tetragonal Pd₅MnMg₄ in P4/mmm by SevenNet-l3i5 (machine-learned potential) (remark: not the ground state; without LO-TO splitting) -> top zone-centre optical mode 289 cm^-1
monoclinic PbGeSi₄N₈ in Pm by GGA-PBEsol -> conduction-band effective mass 0.53 m_0
monoclinic Bi₂NaLiS₄ in P2/m, in the LiNaBi₂Se₄ lattice by PET-MAD-S 1.6 (machine-learned potential) -> bulk modulus 26 GPa
monoclinic IrMnO₄ in P2/m, -2% equibiaxial strain in (100) by rVV10 -> DOS within ~0.2 eV of E_F 0.511 states/eV per atom, spin polarization near the Fermi level 51.80 %, largest single-site spin moment (m_max) 2.570 Bohr magnetons, total energy per atom referenced to zero strain 9.291 meV per atom, average in-plane stress (tensile positive) -6.411 GPa
trigonal Co₈W₂NbTa in P3m1 by HISS+SOC -> DOS within ~0.4 eV of E_F 0.566 states/eV per atom
tetragonal SnCdSTe in I4̄m2 by HSE (remark: doubtful: it includes the strain energy of another functional's geometry) -> E_form -0.33 eV atom⁻¹
cubic K2SnCl6 in Fm-3m by BLYP (remark: doubtful) -> direction-averaged hole mass m_h (harmonic mean) 1.801 m_0
hexagonal titanium (Ti) in P6/mmm by PET-OMat-S (machine-learned potential) -> atomic volume 17.1 Å³ per atom [experiment: Ti (P63/mmc): volume = 17.66 Å³/atom (diffraction)]
InGa3Al3As7 in R3m, on the lattice of InGa3Al3P7 by HSE03+SOC -> calculated minimum direct energy gap 1.458 eV
orthorhombic BiAuCs₂ in Cmcm by GGA-PBEsol -> transverse acoustic velocity v_T in polycrystalline form 0.803 km s⁻¹, Debye characteristic temperature from elastic data 77.09 K
monoclinic Sr₂BaS₃ in C2/m by GGA-PBEsol -> atomic volume 28.3 Å³ per atom
Cd2SnO4 in Pbam by r²SCAN -> bulk modulus 156 GPa